formula  symmetry  system  functional  result  lab value
bcc iron  -  8 GPa  r2SCAN  average DOS within approximately ±0.2 eV of the Fermi level 0.720 states/eV per atom; average electron speed at the Fermi level 4.430 10⁵ m/s; degree of spin polarisation around EF -65.80 %; largest local magnetic moment (spin contribution) 2.631 μB; intraband plasma frequency ωp (isotropic average) 6.906 eV; (ρλ)_avg over directions 6.504 10⁻¹⁶ Ω m²  Fe (Im-3m) at ambient pressure: ordered moment = 2.2 μB (for Fe, neutron scattering), plasma energy = 4.1 eV
Mn3Ru3Sn2  P4mm  -  r2SCAN  average DOS within approximately ±0.2 eV of the Fermi level 0.825 states/eV per atom; degree of spin polarisation around EF -14.46 %; largest local magnetic moment (spin contribution) 3.353 μB  -